triclinic Mn4Al11: theory against experiment

Volume. Experiment gives 14.45 Å³/atom (diffraction). Calculations give 13.7 Å³/atom with DFT (PBEsol), 14.22 Å³/atom with r2SCAN meta-GGA, 14.04 Å³/atom with PET-OMat-S (machine-learned potential) and 14.04 Å³/atom with DFT (PBE).

Formation energy. Measurements give -318.1 kJ/mol, or -0.2198 eV/atom (formation enthalpy). Calculations give -0.222 eV/atom with r2SCAN meta-GGA, -0.255 eV/atom with DFT (PBEsol) and -0.259 eV/atom with DFT (PBE).